Simulation summary

ScBi2FeO6 (R3), +2.25% shear strain between [11-20] and [0001] by DFT-PBEsol (remark: not the ground state) → largest local spin magnetic moment μ_spin 3.679 Bohr magnetons, strain energy 0.806 meV per atom, shear stress 0.895 GPa
TiHf2NbO8 (C2/m, no. 12) by DFT-PBEsol → largest local spin magnetic moment μ_spin 0.492 Bohr magnetons
Ca2TiCoO6 (P4/mmm, no. 123) by DFT-PBEsol (remark: doubtful) → largest local spin magnetic moment μ_spin 1.131 Bohr magnetons
VO2 (vanadium dioxide) (I4_1/amd, no. 141) by hybrid DFT (HSE06) → largest local spin magnetic moment μ_spin 0.841 Bohr magnetons
Pb5HfV4O15 (Pmm2, no. 25) by DFT (r2SCAN) → largest local spin magnetic moment μ_spin 1.010 Bohr magnetons
Co2Pd3Zn8 (I-43m) by DFT-PBE → largest local spin magnetic moment μ_spin 0.630 Bohr magnetons
ZrNbNi2Ge2 (Pm, no. 6) by DFT-PBE → largest local spin magnetic moment μ_spin 0.000 Bohr magnetons
NaGdSSe (R3m) by DFT (r2SCAN) → largest local spin magnetic moment μ_spin 6.768 Bohr magnetons
Ba2CuB6O12 (R-3, no. 148) by rev-vdW-DF2 → largest local spin magnetic moment μ_spin 0.665 Bohr magnetons
HfVO4 (Pmn2_1, no. 31) by SCAN → largest local spin magnetic moment μ_spin 1.047 Bohr magnetons
FeCl2 (ferrous chloride) (C2/m, no. 12), in the unit cell of MnCl2 by PBE+D2 → largest local spin magnetic moment μ_spin 3.464 Bohr magnetons [experiment: unstrained FeCl2 (R-3m): ordered moment = 4.5 μB (for Fe, neutron diffraction)]
TmCd (Pm-3m, no. 221) by PW91 → largest local spin magnetic moment μ_spin 1.272 Bohr magnetons
RhNiGa9 (Pc, no. 7) by DFT-PBE → largest local spin magnetic moment μ_spin 0.000 Bohr magnetons
LiCoGe2O6 (C2/c, no. 15) by DFT (r2SCAN) → largest local spin magnetic moment μ_spin 3.070 Bohr magnetons
Na2NiCrF7 (Imma) by DFT (r2SCAN) → largest local spin magnetic moment μ_spin 2.900 Bohr magnetons
Gd3In4Si (I4/mcm, no. 140) by PBE+U → largest local spin magnetic moment μ_spin 6.960 Bohr magnetons